Computed values

formula & symmetry & system & method & remark & result & lab value \\
\hline
ordered Cd$_{0.2}$Zn$_{0.8}$S$_{0.8}$Se$_{0.2}$(100) surface & I-4m2 & 5.8 Å thick film & DFT-PBEsol & - & ionization energy 5.73 eV & - \\
strontium yttrium oxide (SrY$_{2}$O$_{4}$) & Fd-3m & - & DFT-r2SCAN & - & formation energy -3.66 eV/atom & - \\
Sr$_{8}$Ag(100) surface & I4/mmm & 6.8 Å thick film & TM & - & density of states within about 0.2 eV of the Fermi level 1.353 states/eV per atom & - \\
HfNb$_{2}$Si$_{2}$(100) surface & P4/mbm & 10.2 Å thick film & DFT-r2SCAN & - & work function 4.11 eV & - \\
MoTaAs$_{3}$ & C2/m & - & MACE-MPA-0 (machine-learned potential) & - & formation energy -0.32 eV/atom & - \\
Sr$_{2}$PdGa$_{10}$(101) surface & I4/mmm & 12.9 Å thick film & vdW-DF2 & doubtful & density of states within about 0.2 eV of the Fermi level 0.352 states/eV per atom & - \\
Ba$_{2}$TlNbO$_{6}$ & R-3 & neutral barium vacancy ($\mathrm{V_{Ba}}$), 40-atom supercell & MS0 & - & net spin moment of the cell 2 μB; largest spin moment on one atom 0.121 μB & - \\
NaIrS$_{2}$ & R-3m & - & rev-vdW-DF2 & - & calculated widest gap near the Fermi level 0.962 eV; calculated gap between filled and empty levels 0.962 eV & - \\
Nb3Au & Pm-3n & - & SG4 & - & density of states within about 0.4 eV of the Fermi level 1.158 states/eV per atom & - \\
La$_{2}$Ag$_{3}$CuSn$_{4}$ & P-4m2 & neutral silver-on-tin antisite ($\mathrm{Ag_{Sn}}$) (site 2 of 3), 30-atom supercell & DFT-HSE06 & - & density of states within about 0.4 eV of the Fermi level 0.311 states/eV per atom & - \\
Hf4BiAsP2 & P-6m2 & (11-20) surface, 9.3 Å film & DFT-r2SCAN & - & surface energy 1.64 J/m2 & - \\
BaMo$_{3}$Se$_{3}$ & P6$_{3}$/m & - & r2SCAN+D3(BJ)-ATM & - & calculated band gap 0.00 eV & - \\
MgAl$_{2}$ & Fddd & germanium on the aluminum site ($\mathrm{Ge_{Al}}$) (next to 8 Al and 4 Mg), 1 in every 16 substituted & DFT-HSE06 & doubtful: it includes the strain energy of another functional's geometry & substitution energy 0.16 eV & - \\
CeRuSn(010) surface & C2/m & 4.8 Å thick film & DFT-PBEsol & - & density of states within about 0.2 eV of the Fermi level 1.106 states/eV per atom & - \\
SrCa$_{5}$Se$_{6}$ & P-62m & - & DFT-HSE06 & - & density 3.855 g/cm³; mean distance to the nearest neighbour 2.983 Å; lattice constant a 7.161 Å; lattice constant c 7.390 Å; mean distance from Ca to its 6 nearest neighbours 3.007 Å; mean distance from Sr to its 6 nearest neighbours 3.075 Å & - \\
lead polonide (PbPo) & Fm-3m & - & HSE12s & - & calculated band gap 0.62 eV & - \\
Y$_{5}$Ag & P4/mmm & zirconium on the yttrium site ($\mathrm{Zr_{Y}}$) (site 1 of 3), 1 in every 20 substituted & MS-PBEl & - & density of states within about 0.4 eV of the Fermi level 1.409 states/eV per atom & - \\
Au5Sn & R32 & Co substituting for Sn, 1 in 4 & rev-vdW-DF2 & doubtful: it includes the strain energy of another functional's geometry & substitution energy 1.42 eV & - \\
Cs$_{2}$MnZnF$_{6}$ & Fm-3m & aluminum on the zinc site ($\mathrm{Al_{Zn}}$), 1 in every 4 substituted & DFT-PBEsol & doubtful: the moment doesn't fit the electron count, so bands are partly filled on this k-mesh & calculated widest gap near the Fermi level 1.497 eV; calculated gap between filled and empty levels 0.000 eV & - \\
CaLa$_{2}$Ag$_{6}$ & P6/mmm & - & DFT-r2SCAN & - & density of states within about 0.4 eV of the Fermi level 0.649 states/eV per atom & - \\
Pt$_{3}$Ag$_{5}$(110) surface & P4/mmm & 7.9 Å thick film & DFT-HSE06 & - & density of states within about 0.2 eV of the Fermi level 0.357 states/eV per atom & - \\
Ta$_{2}$IrCo$_{2}$ & P4/mbm & - & PET-OMat-S (machine-learned potential) & - & elastic constant C44 124.5 GPa; Poisson's ratio (Hill average) 0.318; longitudinal speed of sound in a polycrystal 4.956 km/s; transverse speed of sound in a polycrystal 2.559 km/s; elastic Debye temperature 352.9 K & - \\
Ti$_{2}$Ni & I4/mcm & - & mBEEF & - & density of states within about 0.4 eV of the Fermi level 1.458 states/eV per atom & - \\
Y8GeSe3S3 & R-3m & - & DFT-HSE06 & - & density of states within about 0.4 eV of the Fermi level 0.352 states/eV per atom & - \\
ordered In$_{0.75}$Al$_{0.25}$As & Fmm2 & - & TASK & - & calculated band gap 1.33 eV & - \\
Rb$_{2}$P$_{2}$MnS$_{6}$(010) surface & P2$_{1}$/c & 18.3 Å thick film & DFT-HSE06 & - & calculated band gap 3.33 eV & - \\
Nb$_{3}$W(0001) surface & R-3m & 4.6 Å thick film & DFT-r2SCAN & - & mean distance to the nearest neighbour 2.546 Å; distance between the film's outermost nuclei 3.345 Å; shortest distance between two atoms 2.365 Å & - \\
CaCdI$_{4}$ & C2/m & two-dimensional crystal, 1-layer & r2SCAN+D3(BJ) & - & electron affinity 3.95 eV & - \\
PtNi$_{2}$Cu$_{3}$(010) surface & Cm & 7.8 Å thick film & vdW-DF-C09 & - & net magnetic moment 0.15 μB/atom & - \\
FePd$_{6}$Al & P4/mmm & neutral palladium-on-aluminum antisite ($\mathrm{Pd_{Al}}$), 32-site supercell, all Δμ = 0 relative to the elemental phases & r2SCAN+rVV10 & doubtful: it includes the strain energy of another functional's geometry & formation energy 2.16 eV & - \\
LaTa2Ru3 & P4/mmm & neutral Ru interstitial, 24-atom cell & DFT-HSE06 & - & density of states within about 0.4 eV of the Fermi level 0.481 states/eV per atom & - \\
Au & Im-3m & - & PET-OMAD-S (machine-learned potential) & - & volume 17.0 Å³/atom & Au (Fm-3m): volume = 16.96 Å³/atom (diffraction) \\